First-principles data

crystal; symmetry; functional; remark; result; lab value
Ga4TiO8; C2/m; hybrid DFT (HSE06); -; "calculated direct gap E_g^dir 4.32 eV; density 5.21 g/cm3; formation energy with respect to competing phases 2 meV per atom"; -
TaRhSr₂O₆; I4/m, no. 87; r2SCANh; -; "calculated direct gap E_g^dir 2.61 eV; calculated fundamental gap including spin–orbit effects 2.56 eV; density 7.42 g/cm3; formation energy with respect to competing phases -38 meV per atom"; -
thortveitite-type Mg₂As₂O₇; -; hybrid DFT (HSE06); -; calculated direct gap E_g^dir 5.56 eV; -
orthorhombic InS; -; hybrid DFT (HSE06); -; calculated direct gap E_g^dir 2.42 eV; smallest direct gap = 2.58 eV (orthorhombic, single crystal, 10 K, optical absorption)
Cu₃Tm₂CsSe₅; Cmcm, no. 63; hybrid DFT (HSE06); 4f levels left out; "calculated direct gap E_g^dir 2.24 eV; calculated fundamental gap including spin–orbit effects 2.03 eV"; -
Ga₂BaB₂O₇; Cmcm, no. 63; hybrid DFT (HSE06); -; "calculated direct gap E_g^dir 6.06 eV; calculated fundamental gap including spin–orbit effects 6.03 eV"; -
AlFeNa₂Si₄O₁₂; C2, no. 5; r2SCAN+U; -; calculated direct gap E_g^dir 3.19 eV; -
ZnBa₂Sb₂; Ibam, no. 72; hybrid DFT (HSE06); -; "calculated direct gap E_g^dir 0.99 eV; calculated fundamental gap including spin–orbit effects 0.57 eV"; -
LiRbS; P4/nmm, no. 129; hybrid DFT (HSE06); -; "calculated direct gap E_g^dir 3.91 eV; calculated fundamental gap including spin–orbit effects 3.80 eV"; -
Ti₃GeO₈; C222, no. 21; hybrid DFT (HSE06); -; calculated direct gap E_g^dir 3.96 eV; -
Sn₃SrCs₄Se₉; R3, no. 146; hybrid DFT (HSE06); -; "calculated direct gap E_g^dir 2.62 eV; calculated fundamental gap including spin–orbit effects 2.56 eV"; -
BeHg₃Se₄; I-42m, no. 121; hybrid DFT (HSE06); -; calculated direct gap E_g^dir 0.80 eV; -
AgHg2AlS4; I-42m; hybrid DFT (HSE06); -; "calculated direct gap E_g^dir 1.57 eV; calculated fundamental gap including spin–orbit effects 1.54 eV"; -
CsAsBr4; C2/m; hybrid DFT (HSE06); -; calculated direct gap E_g^dir 3.45 eV; -
ordered CdTe₀.₅Se₀.₅; P-4m2, no. 115; HSE06+D3; -; "calculated direct gap E_g^dir 1.42 eV; calculated fundamental gap including spin–orbit effects 1.18 eV; density 5.87 g/cm3; formation energy with respect to competing phases 15 meV per atom"; -
Mg2Sn2(TeO4)(SO4)5; P1; r2SCANh; -; "calculated direct gap E_g^dir 4.32 eV; calculated fundamental gap including spin–orbit effects 4.32 eV; density 3.38 g/cm3; formation energy with respect to competing phases 42 meV per atom"; -
LuGdO₃; Pnma, no. 62; hybrid DFT (HSE06); -; calculated direct gap E_g^dir 6.08 eV; -
Be₃ZnTe₄; I-42m, no. 121; hybrid DFT (HSE06); -; "calculated direct gap E_g^dir 2.73 eV; calculated fundamental gap including spin–orbit effects 2.42 eV; density 5.24 g/cm3; formation energy with respect to competing phases 15 meV per atom"; -
Ca3AlN3; P63/m; hybrid DFT (HSE06); -; calculated direct gap E_g^dir 1.78 eV; -
SmCs₂F₅; Pnma, no. 62; hybrid DFT (HSE06); 4f levels left out; calculated direct gap E_g^dir 8.64 eV; -
Ga₂ZnO₄; R-3, no. 148; DFT (r2SCAN); -; calculated direct gap E_g^dir 2.79 eV; -
SnZnAg₂Te₄; I-4, no. 82; HSE06+D3; -; "calculated direct gap E_g^dir 1.01 eV; calculated fundamental gap including spin–orbit effects 0.78 eV; density 6.17 g/cm3; formation energy with respect to competing phases 42 meV per atom"; -
LiNbO3-type SnZnO₃; R3c, no. 161; hybrid DFT (HSE06); -; "calculated direct gap E_g^dir 3.20 eV; density 6.87 g/cm3; formation energy with respect to competing phases 42 meV per atom"; band gap = 3.4 eV
orthorhombic antiperovskite Ba₃GeO; -; hybrid DFT (HSE06); -; calculated direct gap E_g^dir 0.58 eV; optical gap = 0.58 eV (at an unstated temperature, by diffuse reflectance, on a polycrystal)
MgGeSb2; I-42d; hybrid DFT (HSE06); -; "calculated direct gap E_g^dir 1.00 eV; calculated fundamental gap including spin–orbit effects 0.82 eV"; -
HfTi3O8; P-1; DFT (r2SCAN); -; calculated direct gap E_g^dir 2.99 eV; -
HgSnB₂O₆; R-3, no. 148; hybrid DFT (HSE06); -; calculated direct gap E_g^dir 3.86 eV; -
LiUF5; I41/a; hybrid DFT (HSE06); -; "calculated direct gap E_g^dir 3.33 eV; calculated fundamental gap including spin–orbit effects 3.26 eV"; -
LaAgC₂O₆; Pmc2₁, no. 26; PBE0; -; "calculated direct gap E_g^dir 5.02 eV; calculated fundamental gap including spin–orbit effects 4.99 eV; density 4.84 g/cm3; formation energy with respect to competing phases 26 meV per atom"; -
TaCu₃Te₄; P-43m, no. 215; hybrid DFT (HSE06); -; "calculated direct gap E_g^dir 2.28 eV; calculated fundamental gap including spin–orbit effects 1.67 eV"; -
MgAl(HPO₄)(PO₄)·2H₂O; P2₁, no. 4; hybrid DFT (HSE06); -; calculated direct gap E_g^dir 7.28 eV; -
Ag₁₀Si₃S₁₁; P-1, no. 2; hybrid DFT (HSE06); -; "calculated direct gap E_g^dir 2.38 eV; calculated fundamental gap including spin–orbit effects 2.06 eV; density 4.96 g/cm3; formation energy with respect to competing phases -2 meV per atom"; Ag10Si3S11 (triclinic): density = 5.158 g/cm³ (calculated from X-ray cell)